{"formula": "tetragonal Ga4Al3As6Sb", "sg": "I-4m2, No. 119", "case": "carbon on the arsenic site (C_As) (site 3 of 3), 8.33% C doping", "xc": "DFT (PBEsol)", "lattice constant a [Å]": 3.996, "lattice constant c [Å]": 39.66, "mean distance from the doped site to its 4 nearest neighbours [Å]": 2.023, "change in volume per atom [%]": -4.458}
{"formula": "HfTaNb2C4", "sg": "Cmmm", "case": "O substituting for C (next to 2 Hf, 2 Nb and 2 Ta), 12.5% O", "xc": "DFT (r2SCAN)", "lattice constant a [Å]": 6.370, "lattice constant b [Å]": 9.058, "lattice constant c [Å]": 3.187, "mean distance from the doped site to its 6 nearest neighbours [Å]": 2.355, "change in volume per atom [%]": 0.093}
{"formula": "cubic barium titanate", "sg": "Pm-3m, No. 221", "expt.": "a = 4.082 Å (diffraction)", "xc": "DFT-LDA", "lattice constant a [Å]": 3.946, "mean distance to the nearest neighbour [Å]": 2.137, "mean distance from Ti to its 6 nearest neighbours [Å]": 1.973}
{"formula": "monoclinic Ti2CN", "sg": "C2/m, No. 12", "xc": "DFT (PBEsol)", "lattice constant a [Å]": 9.959, "lattice constant b [Å]": 3.004, "lattice constant c [Å]": 5.204, "β of the conventional cell [°]": 100.1}
{"formula": "Si4GeC3", "sg": "P-43m", "case": "B substituting for Ge, 1 in 4", "xc": "DFT (PBEsol)", "lattice constant a [Å]": 4.595, "mean distance from the doped site to its 4 nearest neighbours [Å]": 1.918, "change in volume per atom [%]": -3.664}
{"formula": "B20 cobalt monosilicide", "sg": "P213, No. 198", "expt.": "a = 4.444 Å (B20), density 6.65 g/cm³ (cubic)", "xc": "DFT (PBEsol)", "lattice constant a [Å]": 4.399, "density [g/cm³]": 6.791, "mean distance to the nearest neighbour [Å]": 2.305, "shortest distance between two atoms [Å]": 2.305}
{"formula": "gadolinium oxide (Gd2O3)", "case": "(0001)-oriented film, thickness ≈ 12 Å", "xc": "DFT (PBEsol)", "lattice constant a [Å]": 3.705, "mean distance to the nearest neighbour [Å]": 2.300, "height between the outermost atoms [Å]": 10.01}
{"formula": "hexagonal boron arsenide (BAs)", "sg": "P-6m2, No. 187", "case": "germanium on the arsenic site (Ge_As) (site 1 of 2), 25% Ge doping", "xc": "rev-vdW-DF2", "lattice constant a [Å]": 3.429, "lattice constant c [Å]": 6.278, "mean distance from the doped site to its 3 nearest neighbours [Å]": 1.980, "change in volume per atom [%]": -12.81}
{"formula": "monoclinic AlInN2", "sg": "Cm, No. 8", "xc": "DFT (PBE)", "lattice constant a [Å]": 12.23, "lattice constant b [Å]": 3.334, "lattice constant c [Å]": 5.827}
{"formula": "trigonal TaWMoP3", "sg": "P3m1, No. 156", "xc": "DFT (PBEsol)", "lattice constant a [Å]": 3.232, "lattice constant c [Å]": 9.694}
{"formula": "monoclinic Pb6S3SeTe2", "sg": "C2/m, No. 12", "xc": "DFT (PBE)", "lattice constant a [Å]": 14.61, "lattice constant b [Å]": 4.402, "lattice constant c [Å]": 12.46, "density [g/cm³]": 7.666, "mean distance to the nearest neighbour [Å]": 3.053, "β of the conventional cell [°]": 115.2}
{"formula": "rhombohedral ScGa3O6", "sg": "R3, No. 146", "xc": "DFT (PBE)", "lattice constant a [Å]": 5.142, "lattice constant c [Å]": 13.86}
{"formula": "rhombohedral PtBiSb", "sg": "R3, No. 146", "xc": "DFT (PBEsol)", "lattice constant a [Å]": 9.314, "lattice constant c [Å]": 11.44}
{"formula": "monoclinic gallium niobate (GaNbO4)", "sg": "C2/m, No. 12", "expt.": "a = 12.66, b = 3.792, c = 6.615 Å (diffraction, on the paper's own axes)", "xc": "DFT (PBEsol)", "lattice constant a [Å]": 12.53, "lattice constant b [Å]": 3.792, "lattice constant c [Å]": 6.612, "density [g/cm³]": 5.035, "mean distance to the nearest neighbour [Å]": 1.884, "β of the conventional cell [°]": 107.9}
{"formula": "trigonal W3MoS5Se3", "sg": "P3m1, No. 156", "xc": "PBE+D3(BJ)", "lattice constant a [Å]": 3.198, "lattice constant c [Å]": 24.73}
{"formula": "monoclinic Cd2MgZnS3Te", "sg": "Pm, No. 6", "xc": "DFT (r2SCAN)", "lattice constant a [Å]": 6.769, "lattice constant b [Å]": 4.188, "lattice constant c [Å]": 7.183}
{"formula": "trigonal Ga5AlP3Sb3", "sg": "P3m1, No. 156", "case": "germanium on the gallium site (Ge_Ga) (site 3 of 5), 20% Ge doping", "xc": "DFT (PBE)", "lattice constant a [Å]": 4.186, "lattice constant c [Å]": 20.16, "mean distance from the doped site to its 4 nearest neighbours [Å]": 2.534, "change in volume per atom [%]": 1.318}
{"formula": "beta-Bi2Pd", "case": "with -1.2% equibiaxial strain applied parallel to (001)", "expt.": "unstrained Bi2Pd (I4/mmm): a = 3.37, c = 12.96 Å (powder X-ray diffraction)", "xc": "PBE+D3(BJ)", "lattice constant a [Å]": 3.334, "lattice constant c [Å]": 12.89}
{"formula": "A15 Nb3Pb", "sg": "Pm-3n, No. 223", "expt.": "a = 5.27 Å (Cr3Si type)", "xc": "DFT (r2SCAN)", "lattice constant a [Å]": 5.352}
{"formula": "L21 TiCo2Sn", "case": "zinc on the cobalt site (Zn_Co), substituted fraction x = 1/16", "xc": "DFT (PBEsol)", "lattice constant a [Å]": 6.025, "mean distance from the doped site to its 8 nearest neighbours [Å]": 2.657, "change in volume per atom [%]": 1.087}
{"formula": "hexagonal Ti2NCl", "sg": "P-6m2, No. 187", "xc": "DFT (PBE)", "lattice constant a [Å]": 2.995, "lattice constant c [Å]": 6.447}
{"formula": "TiSnS2Se2", "sg": "P3m1", "xc": "PBE+D3(BJ)", "lattice constant a [Å]": 3.588, "lattice constant c [Å]": 11.84}
{"formula": "CoNi3Si8", "sg": "P4/mmm", "case": "Fe substituting for Ni (site 2 of 2), 1 in 12", "xc": "DFT-LDA", "lattice constant a [Å]": 3.749, "lattice constant c [Å]": 10.63, "mean distance from the doped site to its 8 nearest neighbours [Å]": 2.272, "change in volume per atom [%]": -0.452}
{"formula": "B20 PtAl", "case": "gallium on the aluminum site (Ga_Al), 12.5% Ga doping", "xc": "DFT (PBE)", "lattice constant a [Å]": 4.923, "mean distance from the doped site to its 7 nearest neighbours [Å]": 2.652, "change in volume per atom [%]": 0.389}